At the PET-MAD-S 1.6 (machine-learned potential) level, KHSe in Ama2 (remark: doubtful: it relaxed to a cell whose proportions differ from the given one's by over 8%; without LO-TO splitting) shows a highest Γ-point phonon frequency of 2397 cm⁻¹.
At the PET-OMAD-S (machine-learned potential) level, BaMg4O5 in No. 12 (remark: without LO-TO splitting) shows a highest Γ-point phonon frequency of 641 cm⁻¹.
According to PET-OMat-S (machine-learned potential), Cu2HgSiSTe2Se in No. 8 (+3.6% shear strain between [001] and [010]) (remark: without LO-TO splitting) has a highest Γ-point phonon frequency of 441 cm⁻¹.
At the DFT (LDA) level, TiRuIrGa in No. 216 (remark: without LO-TO splitting) shows a highest Γ-point phonon frequency of 250 cm⁻¹.
According to BEEF-vdW, Ni3Si (trinickel silicide) in No. 221 (+2.25% shear strain between [110] and [001]) (remark: without LO-TO splitting) has a highest Γ-point phonon frequency of 322 cm⁻¹.
At the DFT-PBEsol level, PtNiB2 in No. 31 (remark: without LO-TO splitting) shows a highest Γ-point phonon frequency of 729 cm⁻¹.
According to DFT (r2SCAN), Cu2SiS3 in No. 36 (-2% uniaxial strain along [100]) (remark: without LO-TO splitting) has a highest Γ-point phonon frequency of 561 cm⁻¹.
At the DFT (r2SCAN) level, InAlTe3 in P21/m (remark: without LO-TO splitting) shows a highest Γ-point phonon frequency of 393 cm⁻¹.
According to SevenNet-l3i5 (machine-learned potential), CsLiGeF6 in No. 149 (+1.5% biaxial strain in the (0001) plane) (remark: without LO-TO splitting) has a highest Γ-point phonon frequency of 559 cm⁻¹.
At the DFT (r2SCAN) level, ordered Hf0.5Zr0.5O2 in No. 113 (remark: without LO-TO splitting) shows a highest Γ-point phonon frequency of 790 cm⁻¹.
According to MACE-MPA-0 (machine-learned potential), Hf2Mo in No. 63 (remark: without LO-TO splitting) has a highest Γ-point phonon frequency of 149 cm⁻¹.
At the DFT-PBEsol level, CaBeF4 (calcium fluoroberyllate) in No. 88 (+3.6% shear strain between [110] and [001]) (remark: without LO-TO splitting) shows a highest Γ-point phonon frequency of 771 cm⁻¹.
According to hybrid DFT (HSE06), SrLa2HfO6 in R3 (remark: without LO-TO splitting) has a highest Γ-point phonon frequency of 637 cm⁻¹.
According to MACE-MPA-0+D3(BJ) (machine-learned potential), w-boron nitride (+1.12% shear strain between [1-100] and [11-20]) (remark: without LO-TO splitting) has a highest Γ-point phonon frequency of 1096 cm⁻¹. Experimentally, unstrained BN (hexagonal, AA' stacking, P63/mmc) has a highest zone-centre phonon of 1366 cm⁻¹ (Raman spectroscopy).
At the DFT (r2SCAN) level, LaCdAsO in No. 129 (remark: without LO-TO splitting) shows a highest Γ-point phonon frequency of 399 cm⁻¹.
According to DFT (LDA), SnFBr in No. 12 (at 4 GPa) (remark: without LO-TO splitting) has a highest Γ-point phonon frequency of 274 cm⁻¹.
According to PET-MAD-S 1.6 (machine-learned potential), Lu2ScInN4 in No. 123 (remark: without LO-TO splitting) has a highest Γ-point phonon frequency of 508 cm⁻¹.
According to DFT-PBEsol, BaAlP2O8 in No. 164 (remark: without LO-TO splitting) has a highest Γ-point phonon frequency of 1059 cm⁻¹.
According to PET-OMAD-S+D3(BJ) (machine-learned potential), CsLuTe2 in No. 166 (remark: without LO-TO splitting) has a highest Γ-point phonon frequency of 138 cm⁻¹.
According to DFT (r2SCAN), EuMgZnAl in No. 216 (at 1.5 GPa) (remark: without LO-TO splitting) has a highest Γ-point phonon frequency of 246 cm⁻¹.
At the DFT (r2SCAN) level, LiInSSe in No. 24 (+3% uniaxial strain along [100], other dimensions held) (remark: without LO-TO splitting) shows a highest Γ-point phonon frequency of 331 cm⁻¹.
According to r2SCAN+rVV10, Ge4S2Se5Te in No. 156 (remark: without LO-TO splitting) has a highest Γ-point phonon frequency of 359 cm⁻¹.
At the PET-OMAD-S (machine-learned potential) level, Sn2Hg4Se5Te in P3m1 (remark: without LO-TO splitting) shows a highest Γ-point phonon frequency of 175 cm⁻¹.
At the DFT-PBEsol level, Ga4AlBN6 in R3 (-1% uniaxial strain along [0001]) (remark: without LO-TO splitting) shows a highest Γ-point phonon frequency of 792 cm⁻¹.